Simulation summary

According to HSE06, tetragonal Ga2RaTe4 [I-4] has a theoretical bandgap of 2.38 eV.
At the HSE06 level, monoclinic Be4ZnO5 [P21] shows a V/N of 7.7 A^3/atom.
At the r²SCAN level, A15 Ta3Sb shows a formation energy per atom of -0.16 eV/atom.
According to evGW0, monoclinic barium calcium carbonate [P21/m] has a theoretical bandgap of 8.51 eV.
At the optB86b-vdW level, hexagonal BaKSb [P63/mmc] shows a formation energy per atom of -0.89 eV/atom.
At the HSE06 level, monoclinic lithium tungstate [P21/c] shows a V/N of 13.8 A^3/atom. Experimentally, Li2WO4 (C2/c) has a volume of 10.36 Å³/atom (diffraction).
At the HSE06 level, triclinic Ag3LiRbCl5 [P1] shows a theoretical bandgap of 3.30 eV.
According to evGW0, Li2GeO3 [C2/m] has a theoretical bandgap of 7.51 eV. Experimentally, Li2GeO3 (Cmc21) has an optical gap of 6.0 eV.